First-principles data

Formula; Symmetry; System; Functional; Remark; Result; lab value
A15 Nb₃Si; Pm3̄n; +3% biaxial (001) strain at constant perpendicular cell length; HSE06; -; electronic DOS in a window of about ±0.2 eV centered on the Fermi energy 0.932 states/eV per atom; -
orthorhombic V₂Pt; Fmmm; -; PBEsol; -; K0 244 GPa; -
NaYSeTe; I212121; -; r2SCAN; without LO-TO splitting; maximum zone-center phonon frequency (no LO-TO splitting) 226 1/cm; -
hexagonal BaAuO₂; P6₃/mmc; under +1.12% shear between [0001] and [112̄0]; HSE06; without LO-TO splitting; maximum zone-center phonon frequency (no LO-TO splitting) 705 1/cm; -
MoIr3; P63/mmc; +2.4% biaxial strain in the (11-20) plane, other dimensions held; MS2; -; electronic DOS in a window of about ±0.2 eV centered on the Fermi energy 0.632 states/eV per atom; -
monoclinic Cu₃AgIn; Cm; -; PBEsol; without LO-TO splitting; maximum zone-center phonon frequency (no LO-TO splitting) 201 1/cm; -
CaZn5Te6; P-31m; -; HSE06; -; V/N 25.3 Å3/atom; -
tetragonal Ca₂La₂Rh; P4/mmm; -; PBEsol+DMFT; -; "largest persistent d-electron local moment in the paramagnet 0.033 μ_B; largest instantaneous d-shell magnetic moment 1.127 μ_B; quasiparticle mass enhancement factor m*/mb 1.005"; -
orthorhombic Sn₄SiGe₅; Imm2; -; r2SCAN; -; average bond length from Ge to its 4 closest atoms 2.581 Å; -
tetragonal TiAs; P4/nmm; -; HISS; -; calculated energy band gap 0.00 eV; TiAs (P63/mmc): band gap = 0 eV (metallic, no gap)
trigonal In₄N₂PBi; P3m1; -; PBEsol; -; calculated energy band gap 0.00 eV; -
monoclinic Ba₂O₈IBr₃; C2; -; HSE06; doubtful: it includes the strain energy of another functional's geometry; formation energy referenced to the Ccce phases of BaO₄Br₂ and BaO₄I₂ 0.161 meV/atom; -
orthorhombic Ru₂N; Pnnm; in the Ru₂C lattice; OFR2; -; electronic DOS in a window of about ±0.4 eV centered on the Fermi energy 0.874 states/eV per atom; -
trigonal Ta₂TiSi₂C₅; P3m1; ε_biax = -1.5% in the (112̄0) plane; r2SCAN; -; strain perpendicular to the (112̄0) plane 1.239 %; -
Cs2SiClBr5; I4mm; -; HSE06; -; "volumetric mass density 3.779 g/cc; average nearest-neighbor distance 2.685 Å; lattice constant a 7.681 Å; c-axis lattice parameter 10.86 Å; ⟨d⟩ from the Si site to its 6 NNs 2.378 Å"; -
tetragonal VMo₇; P4/mmm; -; r2SCAN+SOC; -; electronic DOS in a window of about ±0.2 eV centered on the Fermi energy 0.531 states/eV per atom; -